DFT results

PET-OMat-S+D3(BJ) (machine-learned potential) gives Mg$_3$ZnTe$_4$ (space group P-43m, #215) ((111) biaxial strain, ε = +1%) a volume of 32 A^3/atom.

DFT (PBEsol) predicts that YSc$_2$InN$_4$ (space group Pmmm, #47) ((100) biaxial strain, ε = +1%) has a volume of 13 A^3/atom.

DFT (LDA) predicts that Zn4SeS3 (space group P-43m) has a volume of 20 A^3/atom.

PET-OMat-S (machine-learned potential) predicts that Li$_2$InSb (space group P4/mmm, #123) ((001) biaxial strain, ε = +2.4%) (remark: doubtful: it relaxed to a cell whose proportions differ from the given one's by over 8%) has a volume of 20 A^3/atom.

GFN1-xTB (tight binding) gives tungsten disulfide (WS$_2$) (space group P6$_3$/mmc, #194) ((0001) biaxial strain, ε = +0.8%) a volume of 17 A^3/atom. Experimentally, unstrained WS2 (P63/mmc) has a volume of 17.68 Å³/atom (diffraction).

BLYP predicts that LaRu$_2$P$_2$ (space group I4/mmm, #139) ((110) biaxial strain, ε = +2.4%) has a volume of 20 A^3/atom.

DFT (PBEsol) gives Mn3C (space group Pnma) a volume of 9 A^3/atom.

DFT (PBE) predicts that La$_2$WMoN$_6$ (space group Pmm2, #25) (under an applied pressure of 5 GPa) has a volume of 13 A^3/atom.

DFT (PBEsol) predicts that BaMnPAs (space group I4/mmm, #139) ((110) biaxial strain, ε = -0.8%) has a volume of 22 A^3/atom.

DFT (PBEsol) gives SnZn$_3$O$_4$ (space group Cm, #8) a volume of 13 A^3/atom.

DFT (PBEsol) predicts that LiNbO3-type InFeO$_3$ ((11-20) biaxial strain, ε = -1%) (remark: not the ground state; doubtful) has a volume of 11 A^3/atom. Measurements on unstrained InFeO3 (P63/mmc) find a volume of 11.67 Å³/atom (296 K, diffraction).

DFT (PBEsol) gives copper monotelluride (CuTe) (space group P6$_3$/mmc, #194) a volume of 24 A^3/atom. Experimentally, CuTe (Pmmn) has a volume of 22.45 Å³/atom (diffraction).

DFT (PBEsol) gives Al$_3$InB$_2$N$_6$ (space group P1, #1) a volume of 9 A^3/atom.

PBE+D3(BJ) predicts that 3R-MoSSe (space group R3m, #160) has a volume of 18 A^3/atom.

r2SCAN+D3(BJ) predicts that 2H-aluminum phosphide has a volume of 20 A^3/atom.

DFT (LDA) gives Hg$_3$Zn$_5$S$_8$ (space group Pm, #6) (uniaxial [010] strain of +2%) a volume of 21 A^3/atom.

DFT (PBEsol) predicts that TiWO$_5$ (space group Amm2, #38) ((001) biaxial strain, ε = -2.4%) has a volume of 13 A^3/atom.

PBE+U predicts that Gd2Fe3Si6 (space group Cmmm) has a volume of 16 A^3/atom.

MS2 gives α-gallium oxide (space group R-3c, #167) a volume of 10 A^3/atom. In the lab, Ga2O3 (C2/m) shows a volume of 10.44 Å³/atom (273 K, diffraction).

r2SCAN+D4 gives LaBi (space group Fm-3m) a volume of 37 A^3/atom.

DFT (PBE) predicts that Ga$_2$InAl$_2$N$_5$ (space group R3m, #160) ((0001) biaxial strain, ε = -1%) has a volume of 10 A^3/atom.

SevenNet-0 (machine-learned potential) gives TiVCu$_3$In$_3$ (space group P4mm, #99) (remark: doubtful: it relaxed to a cell whose proportions differ from the given one's by over 8%) a volume of 16 A^3/atom.

PET-OMat-S (machine-learned potential) predicts that ZnCd$_3$O$_4$ (space group P-43m, #215) ((111) biaxial strain, ε = -1%) has a volume of 16 A^3/atom.

DFT (PBE) predicts that HfVWN$_3$ (space group P3m1, #156) (under an applied pressure of 4.5 GPa) (remark: doubtful: the cell's symmetry or starting geometry may have kept it from a lower structure) has a volume of 10 A^3/atom.